Computed values

| formula | symmetry | case | theory | result | experiment |
|---|---|---|---|---|---|
| WV2Ru | Fm-3m | - | PET-OMAD-S (machine-learned potential) | longitudinal wave velocity of the polycrystalline aggregate 5.866 km/s; aggregate shear-wave velocity VS 3.171 km/s; elastic Debye temperature θD 441.2 K | - |
| ScOs2 | P63/mmc | - | r²SCAN | DOS near EF (about ±0.4 eV) 0.834 states/eV per atom | - |
| quartz (SiO2) | P3_121 | biaxial ε∥ = +2.4%, (0001) plane | GGA-PBEsol | lowest optical phonon frequency at Γ (imaginary shown as negative) 104.6 cm-1; directionally averaged lattice thermal conductivity κL at room temperature 3.304 W m-1 K-1; lattice thermal conductivity perpendicular to the c axis at room temperature 2.921 W m-1 K-1; lattice thermal conductivity in the c direction at room temperature 4.069 W m-1 K-1; average κL at room temperature (isotopically pure) 3.310 W m-1 K-1 | unstrained SiO2 (quartz, P3121): thermal conductivity 7.6 W/(m K) (293 K), thermal conductivity 6.2 W/(m K) (in the basal plane); unstrained SiO2 (α-quartz, P3121): thermal conductivity 10.4 W/(m K) (single crystal, along c, 300 K) |
| c-BN | - | at a pressure of 6 GPa | HSE | computed direct band gap 10.62 eV | BN (hexagonal (h-BN), P63/mmc): smallest direct gap 6.45 eV (film, doped, 300 K, photocurrent excitation spectroscopy) |